{"formula": "Y2O3", "sg": "Pbcn", "case": "at 20 GPa", "lab value": "Y2O3 (Ia-3) at ambient pressure: volume = 14.91 Å³/atom (diffraction)", "xc": "r²SCAN", "average volume per atom [Å^3/atom]": 12.7}
{"formula": "Zn3SeTe2", "sg": "P3m1", "xc": "LDA+U", "calculated direct band gap [eV]": 0.466}
{"formula": "Hf4AgZn", "sg": "P4/mmm", "xc": "rMS-RPBEl", "remark": "doubtful: it includes the strain energy of another functional's geometry", "formation energy from the elements [eV/atom]": -0.17}
{"formula": "Sc5Pd", "sg": "C2/m", "xc": "r²SCAN", "density of states within about 0.2 eV of the Fermi energy [states/eV per atom]": 1.236}
{"formula": "cubic VWMoRu", "sg": "F4̄3m, #216", "xc": "GGA-PBEsol", "elastic modulus C44 [GPa]": 117.2, "Poisson's ratio (Voigt–Reuss–Hill average)": 0.316, "isotropic aggregate VP [km s⁻¹]": 5.995, "transverse wave speed cT in a polycrystalline solid [km s⁻¹]": 3.112, "Debye characteristic temperature from elastic data [K]": 426.4}
{"formula": "rhombohedral Al₃B₂P₃As₂", "sg": "R3m, #160", "case": "+1.5% equibiaxial strain in (0001)", "xc": "r²SCAN", "calculated Eg [eV]": 0.78}
{"formula": "rhombohedral TiTeHBr", "sg": "R3m, #160", "case": "at the lattice parameters of ZrTeHBr", "xc": "r2SCAN+D3(BJ)", "mean nearest-neighbour (NN) spacing [Å]": 2.444, "average distance from the Ti site to its 3 nearest neighbors [Å]": 2.121}
{"formula": "orthorhombic Nb₂Co₃NiSi₄", "sg": "C222, #21", "xc": "SevenNet-0 (machine-learned potential)", "average volume per atom [Å^3/atom]": 13.0}